DFT-r2SCAN predicts that CaMgF4 [C2/c] has a volume per atom of 12.2 Å3/atom.
r2SCAN+rVV10 gives KAs2BrCl6 [Cmc21] a volume per atom of 28.8 Å3/atom.
DFT-PBE predicts that MnCoP [Pnma] has a volume per atom of 11.3 Å3/atom. Experimentally, it has a volume of 11.64 Å³/atom (diffraction).
DFT-r2SCAN gives PtBi2 [P63/mmc] a volume per atom of 30.5 Å3/atom. When PtBi2 (Pa-3) is measured, the volume is 25.09 Å³/atom (diffraction).
r2SCAN+rVV10 predicts that RbAlF4 [P4/mmm] has a volume per atom of 13.8 Å3/atom. Experiment gives it a volume of 14.07 Å³/atom (diffraction).
DFT-r2SCAN gives LuOCl [R-3m] a volume per atom of 19.0 Å3/atom.
DFT-HSE06 predicts that BaAgAs [P-6m2] has a volume per atom of 28.1 Å3/atom. Experimentally, BaAgAs (P63/mmc) has a volume of 27.32 Å³/atom (diffraction).
DFT-r2SCAN gives MgTi2Rh5Pd4 [Pmm2] a volume per atom of 14.4 Å3/atom.
r2SCAN+rVV10 gives Mn2CoH5Se [I4mm] a volume per atom of 11.0 Å3/atom.
DFT-r2SCAN gives Ra2ScNbO6 [Pma2] a volume per atom of 14.8 Å3/atom.
r2SCAN+U gives Rb2FeI4 [P-1] a volume per atom of 45.6 Å3/atom.
DFT-r2SCAN predicts that ordered Cs0.5Rb0.5NbCl3 [Fm-3m] has a volume per atom of 27.1 Å3/atom.
DFT-PBE predicts that Er2Rh3Si [R-3m] (treated as non-magnetic) has a volume per atom of 17.2 Å3/atom.
DFT-r2SCAN gives Co2VSn [Fm-3m] a volume per atom of 13.3 Å3/atom. As measured, it has a volume of 13.46 Å³/atom (diffraction).
DFT-r2SCAN predicts that GdGa2 [P42/mmc] has a volume per atom of 21.3 Å3/atom. When GdGa2 (P6/mmm) is measured, the volume is 21.30 Å³/atom (diffraction).
r2SCAN+rVV10 predicts that SrScF5 [P4/nmm] has a volume per atom of 12.8 Å3/atom.
r2SCAN+rVV10 gives PbLuO2Br [Cmcm] a volume per atom of 19.2 Å3/atom.
DFT-PBE predicts that MgHf2Ga2 [P4/mbm] has a volume per atom of 19.0 Å3/atom.
r2SCAN+rVV10 gives BaTc2Bi2 [I4/mmm] a volume per atom of 26.6 Å3/atom.
DFT-PBE predicts that Co5Fe4S8 [F-43m] has a volume per atom of 14.1 Å3/atom.
DFT-r2SCAN gives Hf2Ir2PtZn [P-3m1] a volume per atom of 16.5 Å3/atom.
DFT-HSE06 gives Cs2MoO4 [Fd-3m] a volume per atom of 22.8 Å3/atom. When Cs2MoO4 (Pnma) is measured, the volume is 23.15 Å³/atom (diffraction).
DFT-HSE06 gives Y2Ti2O5S2 [I4/mmm] a volume per atom of 14.7 Å3/atom.
HSEsol gives CsTlWO4 [Pnma] a volume per atom of 23.1 Å3/atom.